Simulation summary

DFT-PBEsol gives monoclinic PbZnSSe [Cm] a mean atomic volume of 24.3 Å³/atom.
EAM (force field) predicts that trigonal AgCo₄Ni₃ [P3m1] (biaxially strained by -0.75% in the (0001) plane) has a mean atomic volume of 11.8 Å³/atom.
rev-vdW-DF2 gives rhombohedral La₂Te₂S [R-3m] (biaxially strained by -3% in the (0001) plane) a mean atomic volume of 33.5 Å³/atom.
rev-vdW-DF2 predicts that BaSrHfS4 [Cmmm] has a mean atomic volume of 26.7 Å³/atom.
DFT (r2SCAN) predicts that tetragonal FeIrPt₆ [I4/mmm] has a mean atomic volume of 14.9 Å³/atom.
DFT (LDA) predicts that trigonal Cs₂LiCrH₆ [P-3m1] (treated as non-magnetic) has a mean atomic volume of 15.2 Å³/atom.
PET-MAD-S 1.6 (machine-learned potential) predicts that rhombohedral Hf₅W₂ [R-3m] has a mean atomic volume of 19.9 Å³/atom.
DFT (r2SCAN) gives monoclinic Cd₂Sn₂SiO₈ [C2/m] (under 2.5 GPa pressure) a mean atomic volume of 12.6 Å³/atom.
DFT-PBEsol predicts that rhombohedral AuAg₆ [R-3m] has a mean atomic volume of 16.8 Å³/atom.
DFT-PBEsol gives MgPt4Zn3 [I4/mmm] (-1.2% biaxial strain in the (100) plane) a mean atomic volume of 14.1 Å³/atom.
Measurements on unstrained Ta3N5 (Cmcm) find a volume of 12.73 Å³/atom (diffraction). DFT (r2SCAN) predicts that Ta3N5 [Cmcm] (+1% biaxial strain in the (100) plane) has a mean atomic volume of 13.0 Å³/atom.
MACE-MPA-0 (machine-learned potential) gives orthorhombic TaV₂Si₆ [C222] a mean atomic volume of 13.3 Å³/atom.
Experimentally, Ca3WO6 (P21/c) at ambient pressure has a volume of 12.91 Å³/atom (diffraction). hybrid DFT (HSE06) gives double perovskite tricalcium tungstate (under 3 GPa pressure) a mean atomic volume of 12.7 Å³/atom.
MACE-MPA-0 (machine-learned potential) gives orthorhombic Ta₄IrCu₃Al₄ [Amm2] (under 10 GPa pressure) a mean atomic volume of 14.2 Å³/atom.
r²SCAN+rVV10 predicts that rhombohedral boron monoselenide [R-3m] has a mean atomic volume of 16.3 Å³/atom.
r²SCAN+D3(BJ) predicts that C2H6Cl2SO [P21] (at 2 GPa) has a mean atomic volume of 11.1 Å³/atom.